Within HSE06, CCrNZr (R3m, #160) (remark: not the ground state; without LO-TO splitting) is found to have an ω_max(Γ) of 673 cm⁻¹.
Within PET-OMAD-S (machine-learned potential), Al4Sb3As (R-3m) (remark: without LO-TO splitting) is found to have an ω_max(Γ) of 271 cm⁻¹.
Within PET-OMat-S (machine-learned potential), Cr3Sb8W (P422, #89) ((110) in-plane biaxial strain of -1.2%) (remark: without LO-TO splitting) is found to have an ω_max(Γ) of 274 cm⁻¹.
SiO2 (Ibam) (-1.2% uniaxial strain along [100]) was studied in PBEsol (remark: without LO-TO splitting), where its ω_max(Γ) equals 1199 cm⁻¹. As measured, unstrained SiO2 (P42/mnm) has a highest zone-centre phonon of 966.2 cm⁻¹ (Raman).
Within PET-MAD-S 1.6 (machine-learned potential), chalcopyrite CuGaS2 ((001) in-plane biaxial strain of +1.5%) (remark: without LO-TO splitting) is found to have an ω_max(Γ) of 341 cm⁻¹. When unstrained CuGaS2 (chalcopyrite, I-42d) is measured, the highest zone-centre phonon is 372 cm⁻¹ (Raman spectroscopy).
AgAuCuIn (I-4m2, #119) was studied in HSE06 (remark: without LO-TO splitting), where its ω_max(Γ) equals 153 cm⁻¹.
Within SevenNet-l3i5 (machine-learned potential), CaGa2S2Se2 (Cccm, #66) (remark: without LO-TO splitting) is found to have an ω_max(Γ) of 362 cm⁻¹.
Within PET-OMAD-S (machine-learned potential), Sr2AuSb (P4/mmm) (remark: without LO-TO splitting) is found to have an ω_max(Γ) of 151 cm⁻¹.
GaNi8 (I4/mmm, #139) was studied in SevenNet-l3i5 (machine-learned potential) (remark: without LO-TO splitting), where its ω_max(Γ) equals 250 cm⁻¹.
Within vdW-DF3-opt1, AsAuSr2 (R-3m, #166) (remark: without LO-TO splitting) is found to have an ω_max(Γ) of 152 cm⁻¹.
AgIr7 (P4/mmm, #123) ((110) in-plane biaxial strain of -0.5%) was studied in PET-OMat-S (machine-learned potential) (remark: without LO-TO splitting), where its ω_max(Γ) equals 199 cm⁻¹.
Within SG4, ordered HfTe0.75Se0.25 (C2, #5) (remark: without LO-TO splitting) is found to have an ω_max(Γ) of 219 cm⁻¹.
Within PET-OMat-S (machine-learned potential), ordered Hf0.5Zr0.5Rh3 (P4/mmm, #123) (remark: without LO-TO splitting) is found to have an ω_max(Γ) of 207 cm⁻¹.
Within HSE06, CoW2 (I4/mcm, #140) (remark: without LO-TO splitting) is found to have an ω_max(Γ) of 389 cm⁻¹.
Within r2SCAN, ordered Hf0.25Zr0.5Ti0.25O2 (Imm2, #44) (remark: without LO-TO splitting) is found to have an ω_max(Γ) of 796 cm⁻¹.
ordered SnS1.5Se0.5 (Pm, #6) was studied in r2SCAN+rVV10 (remark: without LO-TO splitting), where its ω_max(Γ) equals 330 cm⁻¹.
MgMoPt6 (P4/mmm, #123) was studied in EAM (force field) (remark: without LO-TO splitting), where its ω_max(Γ) equals 361 cm⁻¹.
Within rVV10, Hf2TiTe6 (P-3m1) (-2% biaxial strain in the (0001) plane) (remark: without LO-TO splitting) is found to have an ω_max(Γ) of 247 cm⁻¹.
InN (F-43m) (+1.6% biaxial strain in the (001) plane) was studied in AM05 (remark: without LO-TO splitting), where its ω_max(Γ) equals 439 cm⁻¹. When InN (F-43m) is measured, the highest zone-centre phonon is 457 cm⁻¹ (film, Raman scattering).
Within HSE06, V2GaC (P63/mmc) (+1.5% biaxial strain in the (0001) plane) (remark: without LO-TO splitting) is found to have an ω_max(Γ) of 696 cm⁻¹.
Ge2Nb (I4/mmm, #139) (using the VGe2 cell parameters) was studied in PET-OMat-S (machine-learned potential) (remark: without LO-TO splitting), where its ω_max(Γ) equals 240 cm⁻¹.
Within MACE-MPA-0 (machine-learned potential), Se2Sn7Te5 (C2/m, #12) (remark: without LO-TO splitting) is found to have an ω_max(Γ) of 131 cm⁻¹.
Within r2SCAN, ordered CdSn0.5Si0.5As2 (I-42m, #121) (uniaxial strain ∥ [100]: +3.6%) (remark: without LO-TO splitting) is found to have an ω_max(Γ) of 382 cm⁻¹.
Within LDA, NNb (Pm-3m, #221) (remark: without LO-TO splitting) is found to have an ω_max(Γ) of 541 cm⁻¹.